First-principles data

1. MnFeNi6 (P4/mmm, no. 123): DFT-PBEsol magnetization M 1.20 μ_B/atom
2. Th2FeS5 (C2/c, no. 15), AFM stacking of FM (001) layers: DFT-PBEsol magnetization M 0.00 μ_B/atom
3. HfCoNiSi2 (I-4m2, no. 119): DFT-PBEsol (remark: doubtful) magnetization M 0.09 μ_B/atom
4. B2 NiMn, -4.5% strain applied along the [111] axis: PW91 magnetization M 2.15 μ_B/atom
5. MnPtAgPb (F-43m): LDA (VWN) magnetization M 1.05 μ_B/atom
6. FeMn3Zn4 (P4/mmm, no. 123), +2% (001) biaxial strain: PBE+rVV10L magnetization M 1.34 μ_B/atom
7. cuprokalininite (copper thiochromite), I41/amd before relaxation: DFT-PBE magnetization M 0.72 μ_B/atom [measured: saturation moment per atom 0.7143 μB (thiospinel)]
8. CoNiSi (F-43m, no. 216), using the PtNiSi cell parameters: DFT (LDA) magnetization M 0.55 μ_B/atom
9. Mn3Ni2O7 (Cmcm, no. 63): PBE+U magnetization M 1.31 μ_B/atom
10. MnFeAuAl (F-43m, no. 216): RPBE magnetization M 1.24 μ_B/atom
11. rutile vanadium dioxide (P4_2/mnm, no. 136): DFT (LDA) magnetization M 0.28 μ_B/atom
12. YFe2B2 (I4/mmm, no. 139), -1.5% (100) biaxial strain: DFT (LDA) magnetization M 0.26 μ_B/atom
13. FeCoNi2 (Cm), +2% biaxial strain in the (001) plane: DFT-PBE magnetization M 1.40 μ_B/atom
14. TaCo2 (Fd-3m): DFT-PBE magnetization M 0.20 μ_B/atom
15. LiPbCrF6 (P-31c, no. 163): DFT (r2SCAN) magnetization M 0.33 μ_B/atom
16. Ce2TeS (P4/mmm, no. 123), -1% (100) biaxial strain: DFT-PBEsol (remark: doubtful) magnetization M 0.30 μ_B/atom
17. CoFe (Cmme, no. 67): LAK magnetization M 2.35 μ_B/atom [measured: CoFe (CuZn type, Pm-3m): saturation moment per atom 2.35 μB (0 K, ordered state)]
18. Mn2Rh3Ni3 (P-4m2): DFT (LDA) magnetization M 0.71 μ_B/atom
19. RbK2MnF5 (P4/mbm): DFT (r2SCAN) magnetization M 0.56 μ_B/atom
20. Ca3VRhO6 (R-3c, no. 167): PBE+U magnetization M 0.00 μ_B/atom
21. MnCuZnAl (P4mm, no. 99): DFT-PBE magnetization M 0.60 μ_B/atom
22. FePb2TaO6 (Fm-3m, no. 225), -2% (111) biaxial strain: WC (remark: doubtful) magnetization M 0.50 μ_B/atom
23. manganese selenide (I-4m2, no. 119): revPBE magnetization M 0.00 μ_B/atom
24. IrRh2Co9 (P-62m, no. 189), (0001) in-plane biaxial strain of +2.25%, no out-of-plane cell relaxation: DFT-PBE magnetization M 1.44 μ_B/atom